DFT results

Ti-Co-Al compound Ti$_{2}$Co$_{2}$Al (space group Immm, #71) by r2SCAN -> formation energy per atom -0.37 eV/atom
BaCdAsF (space group P4/nmm, #129) by PBEsol+D3(BJ) -> cell volume per atom 21.8 Å^3/atom
LuHO$_{2}$ (space group P2$_{1}$/m, #11) by r2SCAN -> theoretical minimum direct band gap 4.406 eV
Ag$_{2}$CdSiS$_{4}$ (space group I$\bar{4}$2m, #121) by HSE06 -> theoretical minimum direct band gap 2.143 eV [lab value: Ag2CdSiS4 (Pmn21): band gap 2.56 eV (powder, diffuse reflectance)]
In$_{3}$Al$_{2}$P$_{3}$Sb$_{2}$ (space group Imm2, #44), [100] axis strained uniaxially by -1% by evGW0@r²SCAN -> theoretical band gap 1.23 eV
In$_{3}$AlP$_{2}$Sb$_{2}$ (space group C2, #5) by PET-MAD-S 1.6+D3(BJ) (machine-learned potential) -> formation energy per atom -0.26 eV/atom
hexagonal holmium nickel boride (HoNi3B2) (space group P6/mmm) by PBEsol (remark: not the ground state) -> cell volume per atom 10.8 Å^3/atom
Re$_{3}$VS$_{4}$Te$_{4}$ (space group R3m, #160), same cell size and shape as Re$_{3}$SnS$_{4}$Te$_{4}$ by MS0 -> electronic density of states near the Fermi level (within about 0.4 eV) 0.243 states/eV per atom
magnesium cadmium zinc selenide Mg$_{2}$Cd$_{2}$ZnSe$_{5}$ (space group Cm, #8) by MACE-MPA-0 (machine-learned potential) (remark: without LO-TO splitting) -> top zone-centre optical mode 279 cm^-1
magnesium silver tin selenide MgAg$_{2}$SnSe$_{4}$ (space group I$\bar{4}$2m, #121) by r2SCAN -> cell volume per atom 27.4 Å^3/atom
Ag-Au-In compound Ag$_{2}$AuIn$_{4}$ (space group C2/m, #12) by PBEsol -> formation energy per atom -0.07 eV/atom
antiperovskite La$_{3}$InO by HSE06 -> electronic density of states near the Fermi level (within about 0.2 eV) 0.325 states/eV per atom
palladium lead arsenide Pd$_{5}$PbAs (space group P4/mmm, #123) by PBEsol -> reflectance at 589 nm 62.53 %, index of refraction n for 589 nm light 2.801, extinction coefficient κ (λ = 589 nm) 3.931, index of refraction n for 193 nm light 1.621, extinction coefficient κ (λ = 193 nm) 1.781
ordered Sr$_{0.5}$Ca$_{0.5}$Te$_{2}$ (space group P4/nbm, #125), [110] axis strained uniaxially by -0.8% by HSE06 -> theoretical band gap 0.72 eV
lanthanum palladium gallium silicide LaPdGa$_{2}$Si (space group I4mm, #107) by r2SCAN -> cell volume per atom 19.4 Å^3/atom
ordered SrSe$_{0.25}$Te$_{0.75}$ (space group Cmmm, #65) by PBEsol+D3 (remark: doubtful) -> m$_{e}$* 0.35 m_0
In-Cd compound In$_{4}$Cd$_{3}$ (space group R$\bar{3}$m, #166) by mTASK -> electronic density of states near the Fermi level (within about 0.2 eV) 0.382 states/eV per atom
Co-Pd compound Co$_{3}$Pd (space group P6$_{3}$/mmc, #194), FM by PBEsol -> net spin moment 1.43 μB/atom
L21 ZrRu$_{2}$Sn by PET-OMat-S (machine-learned potential) -> cell volume per atom 16.9 Å^3/atom
Cd$_{2}$Zn$_{4}$S$_{5}$Se (space group P3m1, #156) by r2SCAN -> theoretical band gap 1.10 eV
Ta-Ru-Co compound Ta$_{4}$RuCo$_{7}$ (space group P2/m, #10), (001) biaxial strain, ε = +1.2% by SevenNet-0 (machine-learned potential) -> strain energy 2.136 meV/atom, mean in-plane stress (negative in compression) 2.141 GPa
Be$_{2}$GeSiAs$_{4}$ (space group I$\bar{4}$, #82) by LDA+SOC (remark: doubtful: it includes the strain energy of another functional's geometry) -> formation energy per atom -0.18 eV/atom
strontium ruthenium selenide Sr$_{3}$RuSe$_{6}$ (space group R$\bar{3}$c, #167) by PBEsol -> formation energy per atom -1.08 eV/atom
TaW$_{3}$C$_{2}$N$_{2}$ (space group Cm, #8) by LDA -> electronic density of states near the Fermi level (within about 0.2 eV) 0.224 states/eV per atom